BaAg2SiS4 [I-42m] by DFT-HSE06 -> calculated Eg 2.03 eV [lab value: band gap = 2.32 eV (powder, diffuse reflectance)]
MgLi₂Ge [P6₃mc] by DFT-HSE06 -> calculated Eg 0.00 eV
MoTaBa₂O₆ [P6̄m2] by DFT-r2SCAN -> calculated Eg 1.16 eV
TiCuLaO₄ [Cmme] by DFT-HSE06 -> calculated Eg 2.08 eV
NiFe₃As₄ [P2₁/m] by DFT-r2SCAN -> calculated Eg 0.00 eV
AuCsI₂Cl [C2/m] by DFT-PBE -> calculated Eg 0.67 eV
HfCaN₂ [P4/nmm] by DFT-r2SCAN -> calculated Eg 2.22 eV
RbAgC₂N₂ [I4/mcm] by DFT-r2SCAN -> calculated Eg 1.91 eV
HfGa₂Br₆ [P3̄1m] by r2SCAN+rVV10 -> calculated Eg 2.36 eV
BiTeBr [P63mc] by DFT-HSE06 -> calculated Eg 1.71 eV [lab value: BiTeBr (CdI2 type, P3m1): band gap = 0.6 eV (approximate value)]
ThS₂ (thorium disulfide) [P6₃mc] by DFT-HSE06 -> calculated Eg 3.56 eV
ilmenite-type silver antimonate by DFT-HSE06 -> calculated Eg 1.79 eV [lab value: optical gap = 2.5 eV (at room temperature, by spectroscopic ellipsometry, on a pressed pellet)]
LiNbO₃ (lithium niobate) [I4/mcm] by DFT-r2SCAN -> calculated Eg 2.95 eV [lab value: LiNbO3 (trigonal, R3c): band gap = 4.0 eV]
CuSiAsSe [Pmn2₁] by DFT-HSE06 -> calculated Eg 0.89 eV
Rh₃U₃Sb₄ [I4̄3d] by DFT-PBE -> calculated Eg 0.00 eV [lab value: band gap = 0 eV (metallic, no gap)]
SrLaGaO₄ (strontium lanthanum gallate) [I4mm] by DFT-HSE06 -> calculated Eg 4.78 eV